Task: estimate the DFT-PBE result for B2EuIr2 in #70.
Answer: ρ_calc 12.21 g/cm³, energy relative to the most stable decomposition products -61 meV per atom, cohesive energy per atom 6.51 eV atom⁻¹ and electronic density of states at the Fermi level N(EF) 0.47 per eV per atom

Q: What does DFT-HSE06 give for BrCl3OSe in #1?
A: The calculated min. direct gap is 3.29 eV.

Task: estimate the DFT-r2SCAN result for LiO6OsW in #102.
Answer: energetic preference for ferromagnetism over the lowest-lying alternative ordering -138 meV per magnetic atom

Q: What does r²SCAN+U give for chromium(III) arsenite in #186?
A: The largest atomic magnetic moment is 2.40 μB, the magnetization is 0.00 T and the energetic preference for ferromagnetism over the lowest-lying alternative ordering is -103 meV per magnetic atom.

Q: What does r²SCAN+rVV10 give for Cr2ReO6 in P42/mnm?
A: The magnetization M is 0.78 Bohr magnetons per atom.

Q: What does DFT-r2SCAN give for CrGa3Sc2 in #194?
A: The formation energy is -0.53 eV atom⁻¹.

Q: What does r²SCAN+rVV10 give for AuBiNa2 in #63?
A: The modulus of rigidity is 14 GPa and the Young's modulus E is 36 GPa.

Q: What does r²SCAN+U give for F6FeLiPd in #149?
A: The largest atomic magnetic moment is 4.09 μB, the magnetization is 0.00 T and the energetic preference for ferromagnetism over the lowest-lying alternative ordering is -2 meV per magnetic atom.

Task: estimate the DFT-PBE result for AsLi8Mg in #186.
Answer: formation energy -0.25 eV atom⁻¹

Task: estimate the r²SCAN+rVV10 result for CuFrNpTe3 in #65.
Answer: magnetization M 0.00 Bohr magnetons per atom

Q: What does r²SCAN+U give for F5Mn2 in #2?
A: The bulk modulus B0 is 68 GPa.

Task: estimate the r²SCAN+U result for CuF6NaNi in #163.
Answer: magnetization 0.00 T and energetic preference for ferromagnetism over the lowest-lying alternative ordering -121 meV per magnetic atom

Q: What does DFT-r2SCAN give for B4CoRu3Y in #11?
A: The mean atomic volume is 11.1 Å^3/atom.

Task: estimate the DFT-r2SCAN result for NiPd2Ti in #63 (nonmagnetic calculation).
Answer: mean atomic volume 13.7 Å^3/atom

Measurements on CeO2 (Fm-3m) find a volume of 13.20 Å³/atom (diffraction).
Task: estimate the DFT-r2SCAN result for ceria (CeO2) in #225.
Answer: mean atomic volume 13.4 Å^3/atom

Q: What does PBEsol+DMFT at 600 K give for beta-manganese dioxide (double counting: following, kelvin: 600)?
A: The magnetic-ion contribution to the states at the poorer edge of that gap is 58 %.

Task: estimate the DFT-r2SCAN result for TiBe4Al in F-43m.
Answer: mean atomic volume 10.6 Å^3/atom

Q: What does DFT-r2SCAN give for double perovskite Ca2MnO6Re in #14?
A: The bulk modulus B0 is 130 GPa.

Q: What does DFT-r2SCAN give for ZnSc2O4 in Fd-3m?
A: The ρ_calc is 4.38 g/cm³, the energy relative to the most stable decomposition products is 41 meV per atom and the cohesive energy per atom is 6.17 eV atom⁻¹.

Q: What does DFT-PBE give for strontium molybdate(IV) in #221?
A: The mean atomic volume is 12.8 Å^3/atom.

Task: estimate the spin-polarised G0W0 from r²SCAN result for FeGa2O4 in #141 (start: r²SCAN).
Answer: energy of the lowest unoccupied d state above the CBM (G0W0 from r2SCAN) 1.78 eV

Task: estimate the r²SCAN+rVV10 result for CsHg2I5 in #150.
Answer: ρ_calc 5.68 g/cm³, energy relative to the most stable decomposition products 17 meV per atom and cohesive energy per atom 1.89 eV atom⁻¹

Q: What does DFT-PBE give for La4Rh3 in #220?
A: The magnetization M is 0.00 Bohr magnetons per atom.

Q: What does DFT-r2SCAN give for CoNiSe2 in #164?
A: The modulus of rigidity is 30 GPa and the Young's modulus E is 81 GPa.

Task: estimate the DFT-HSE06 result for Bi3La2Li3 in #166.
Answer: calculated VBM–CBM gap 0.00 eV

Task: estimate the r²SCAN+rVV10 result for RhOCl in Pmmn (orbitals: Cl O Rh).
Answer: calculated difference between the minimum direct gap and the fundamental band gap of the freestanding monolayer 0.08 eV, isolated-layer ionization energy IE (work function if metallic) 5.84 eV, vacuum level difference across the freestanding monolayer 0.00 eV, calculated Eg(monolayer) − Eg(bulk) 0.12 eV and net sheet magnetisation of a free-standing layer 0 μB per nm²

Q: What does DFT-r2SCAN give for FeN2W in #194?
A: The ρ_calc is 11.32 g/cm³, the energy relative to the most stable decomposition products is -13 meV per atom, the cohesive energy per atom is 5.96 eV atom⁻¹ and the electronic density of states at the Fermi level N(EF) is 0.33 per eV per atom.

Task: estimate the DFT-r2SCAN result for Ba2IKO6 in #225.
Answer: magnetization M 0.00 Bohr magnetons per atom

Q: What does DFT-r2SCAN give for NaTl3W2O8 in P-3m1?
A: The mean atomic volume is 17.9 Å^3/atom.

Q: What does DFT-r2SCAN give for Cd5GdPt2 in #59?
A: The formation energy is -0.46 eV atom⁻¹.

Q: What does r²SCAN+U fit to orders, Monte Carlo give for CoF6KNi in #10?
A: The antiferromagnetic ordering temperature T_N by total-energy mapping is 353 K.

Q: What does r²SCAN+rVV10 give for ClINi in #160?
A: The ρ_calc is 5.02 g/cm³ and the cohesive energy per atom is 3.22 eV atom⁻¹.